Simulation summary

According to rigid-ion Morse (force field), MgZn3GeO6 (R3m) has an elastic constant C11 of 107.8 GPa, an elastic constant C12 of 291.8 GPa, an elastic constant C13 of 129.2 GPa, an elastic constant C33 of 219.3 GPa and an elastic constant C44 of 43.03 GPa.
At the MACE-MPA-0 (machine-learned potential) level, Gadox (gadolinium oxysulphide) shows a volume of 17.3 Å³ per atom. Experiment gives it a volume of 17.12 Å³/atom (diffraction).